Task: estimate the HSE06 hybrid DFT result for Ba₄Sc₂Zr₂O₁₁ (P4/mmm, No. 123).
Answer: computed bandgap energy 3.22 eV

Q: What does HSE06 hybrid DFT give for Ac₃AlO₆ (P2₁/c, No. 14)?
A: The computed bandgap energy is 5.27 eV.

Q: What does r2SCAN meta-GGA give for TaAlSi (Fdd2, No. 43)?
A: The computed bandgap energy is 0.00 eV.

Q: What does r2SCAN meta-GGA give for NaCa₁₂BiSn₄Te₁₈ (P4/mmm, No. 123)?
A: The computed bandgap energy is 0.39 eV.

Task: estimate the r2SCAN+U result for TiV₉O₂₅ (P1̄, No. 2).
Answer: computed bandgap energy 0.78 eV

Task: estimate the HSE06 hybrid DFT result for Rb₃NbTeS₃ (P1, No. 1).
Answer: computed bandgap energy 2.55 eV

Q: What does r2SCAN meta-GGA give for SrPb6Cu2S8 (C222)?
A: The computed bandgap energy is 0.80 eV.

Task: estimate the HSE06 hybrid DFT result for Ag2MgNb2O4F6 (P21/c).
Answer: computed bandgap energy 3.43 eV

Q: What does rev-vdW-DF2 give for Ta6PdBiSe (P4mm)?
A: The computed bandgap energy is 0.00 eV.

Task: estimate the r2SCAN meta-GGA result for CoPdPt (P-3m1).
Answer: computed bandgap energy 0.00 eV

Task: estimate the r2SCAN meta-GGA result for La₄FeCo₃Si₄ (P4̄2m, No. 111).
Answer: computed bandgap energy 0.00 eV

Task: estimate the HSE06 hybrid DFT result for Ca8(OH)14Te·H2O (Cm).
Answer: computed bandgap energy 3.82 eV

Q: What does r2SCAN+rVV10 give for Zn (R-3m)?
A: The computed bandgap energy is 0.00 eV.
Experimentally, Zn (P63/mmc) has a band gap of 0 eV (a metal, no gap).

Q: What does r2SCAN+rVV10 give for Zr₂Te₃ (R3̄, No. 148)?
A: The computed bandgap energy is 0.00 eV.

Q: What does DD-RSH-CAM with spin-orbit coupling give for CsAg₂I₃ (P2₁, No. 4)?
A: The computed bandgap energy is 4.13 eV.

Task: estimate the HSE06 hybrid DFT result for MgTiTeO₆ (P312, No. 149).
Answer: computed bandgap energy 4.12 eV

Q: What does HSE06 hybrid DFT give for calcium orthogermanate (Ca₂GeO₄) (Fd3̄m, No. 227)?
A: The computed bandgap energy is 4.16 eV.

Task: estimate the r2SCAN meta-GGA result for HfGe₇O₁₆ (P2, No. 3).
Answer: computed bandgap energy 4.27 eV

Q: What does HSE06 hybrid DFT give for Tl₂ThBr₆ (C2/c, No. 15)?
A: The computed bandgap energy is 4.07 eV.

Q: What does DD-RSH-CAM with spin-orbit coupling give for Be27PoS26 (F-43m)?
A: The computed bandgap energy is 3.43 eV.

Q: What does HSE06 hybrid DFT give for CuIn2Al2F15 (R-3c)?
A: The computed bandgap energy is 4.09 eV.

Task: estimate the HSE06 hybrid DFT result for BiAl₂SbO₆ (P4/m, No. 83).
Answer: computed bandgap energy 2.73 eV

Q: What does r2SCAN+rVV10 give for ZnAl2Se4 (I-4)?
A: The computed bandgap energy is 2.89 eV.
As measured, ZnAl2Se4 (I-4) has a band gap of 3.5 eV (single crystal, 298 K).

Q: What does HSE06 hybrid DFT give for NaAlSe₂ (I4/mcm, No. 140)?
A: The computed bandgap energy is 3.22 eV.